DFT results

## trigonal Cr₂Ge (space group P3̄m1)
DFT (r2SCAN) results
average volume per atom: 15 A^3/atom

## triclinic Pd₅Ag₂Si₃ (space group P1)
DFT (r2SCAN) results
average volume per atom: 15 A^3/atom

## triclinic GaHf₂O₄ (space group P1)
DFT (r2SCAN) results
average volume per atom: 13 A^3/atom

## orthorhombic CuIn₃Si₂ (space group Cmcm)
DFT (r2SCAN) results
average volume per atom: 22 A^3/atom

## orthorhombic ScGe₃ (space group Cmmm)
DFT (r2SCAN) results
average volume per atom: 18 A^3/atom

## trigonal Ca₂MnAlSi₂ (space group P3̄m1)
DFT (r2SCAN) results
average volume per atom: 22 A^3/atom

## NiNb3S6 (space group P6322)
DFT (r2SCAN) results
average volume per atom: 17 A^3/atom
lab value: volume 17.12 Å³/atom (diffraction)

## monoclinic SnMo₂O₇ (space group C2/c)
r2SCAN+rVV10 results
average volume per atom: 12 A^3/atom

## monoclinic Bi₃GaTe₆ (space group P2₁/m)
r2SCAN+rVV10 results
average volume per atom: 34 A^3/atom

## hexagonal LaBiO₂ (space group P6₃/mmc), without spin polarization
r2SCAN+rVV10 results
average volume per atom: 21 A^3/atom

## hexagonal HfTe₂ (space group P6₃mc)
r2SCAN+rVV10 results
average volume per atom: 31 A^3/atom

## monoclinic NaCaNi₂Ti₈N₁₂ (space group C2/m)
DFT (r2SCAN) results
average volume per atom: 10 A^3/atom

## V2CrH6 (space group Immm)
DFT (r2SCAN) results
average volume per atom: 7 A^3/atom

## Ga3Te2 (space group P63/mmc)
r2SCAN+rVV10 results
average volume per atom: 28 A^3/atom

## triclinic Al₂NbO₅ (space group P1̄)
DFT (r2SCAN) results
average volume per atom: 11 A^3/atom

## orthorhombic Ga₂TeF₄ (space group Pmma)
r2SCAN+rVV10 results
average volume per atom: 17 A^3/atom

## RuTa2O7 (space group Pnna)
r2SCAN+rVV10 results
average volume per atom: 11 A^3/atom

## orthorhombic Ru₂As (space group Pnma)
r2SCAN+rVV10 results
average volume per atom: 14 A^3/atom

## SrCu3O4 (space group Pmmm)
r2SCAN+U results
average volume per atom: 12 A^3/atom

## monoclinic Ca₃TiO₅ (space group P2₁/m)
DFT (r2SCAN) results
average volume per atom: 14 A^3/atom

## YHfGe2N5 (space group Pmc21)
DFT (r2SCAN) results
average volume per atom: 13 A^3/atom

## monoclinic BiMoO₄ (space group C2/c)
r2SCAN+rVV10 results
average volume per atom: 13 A^3/atom

## CrSbO4 (space group P21212)
r2SCAN+U results
average volume per atom: 11 A^3/atom

## Zn3O2 (space group Cmc21)
DFT (r2SCAN) results
average volume per atom: 13 A^3/atom

## orthorhombic Ti₂ReIr (space group Cmcm)
DFT (r2SCAN) results
average volume per atom: 15 A^3/atom

## orthorhombic Y₂Mg₂O₅ (space group Pnnm)
DFT (r2SCAN) results
average volume per atom: 13 A^3/atom

## trigonal Be₄SnS₄ (space group P3̄m1)
r2SCAN+rVV10 results
average volume per atom: 19 A^3/atom

## tetragonal Ba₂Au₂Ge₁₅ (space group I4̄)
DFT (r2SCAN) results
average volume per atom: 25 A^3/atom

## tetragonal MgNi₄S₅ (space group I4̄)
r2SCAN+rVV10 results
average volume per atom: 17 A^3/atom

## orthorhombic Ni₂Sc₂O₅ (space group Cmc2₁)
r2SCAN+U results
average volume per atom: 10 A^3/atom

## Ca3Hf2Ge (space group P4/nmm)
DFT (r2SCAN) results
average volume per atom: 30 A^3/atom

## rhombohedral BaTiSnO₅ (space group R3m), without spin polarization
DFT (r2SCAN) results
average volume per atom: 13 A^3/atom